Computed values

compound  space group  system  theory  remark  volume [A^3/atom]  measured
rutile SnO2  P42/mnm  -  RPBE  -  12.9  volume = 11.92 Å³/atom (diffraction)
wolframite-type scandium tantalate  -  -  MACE-MPA-0 (machine-learned potential)  -  12.0  -
ordered Cd0.25Zn0.75Se0.25S0.25Te0.5  P3m1  (3+3) SL  PET-OMat-S+D3(BJ) (machine-learned potential)  -  26.0  -
4H-silver  P63/mmc  -  EAM (force field)  -  17.2  volume = 18.04 Å³/atom (diffraction)
AgPt  Pmmn  (2+2) SL  PBE  -  16.6  -
SnGeTeSe  Cm  4 + 4 superlattice  LDA  -  26.2  -
Mg3SbAs  P2/c  (2+2) SL  PBEsol  -  23.4  -
TiMo2RuC2  Imm2  -  PET-OMAD-S (machine-learned potential)  -  11.9  -
In2PAs  P-4m2  -  PET-OMat-S (machine-learned potential)  -  28.0  -
ordered Ta0.5Nb0.5N  P-6m2  -  AM05  -  10.6  -
ordered TaTiSi1.5Ge0.5  Pmm2  (2+2) SL  PBEsol  -  15.2  -
EuCd2SbAs  P3m1  (1+1) SL  PBE  -  27.9  -
cubic perovskite lanthanum scandate  Pm-3m  -  PBE  -  13.5  LaScO3 (Pnma): volume = 13.31 Å³/atom (diffraction)
LiNbO3-type lithium tantalate  -  -  PBEsol  -  10.4  volume = 10.57 Å³/atom (293 K, diffraction)
Pt3Pb2TeS  R3m  -  PBE  -  23.8  -
TiMoSiGe  P-6m2  (2+2) SL  PET-OMAD-S (machine-learned potential)  -  15.2  -
PbTiN2  Ima2  -  r2SCAN  -  16.0  -
ordered HgTe0.5Se0.5  P3m1  (3+3) SL  PBE  -  33.8  -
TiMoSe4  P-6m2  -  r2SCAN+D3(BJ)  -  21.2  -
MgCdHg4Se6  C2  (2+2) SL  PBEsol  -  24.9  -
CrSiMo2N4  P-6m2  (1+1) SL  PBEsol  -  8.9  -
PdNiSi2  Pmmn  -  SevenNet-l3i5 (machine-learned potential)  doubtful: it relaxed to a cell whose proportions differ from the given one's by over 8%  13.0  -
ordered In0.5Ga0.5P0.5As0.5  Pmm2  (3+3) SL  GFN1-xTB (tight binding)  -  24.6  -
Ag3Au3In2  P-6m2  -  r2SCAN  -  18.4  -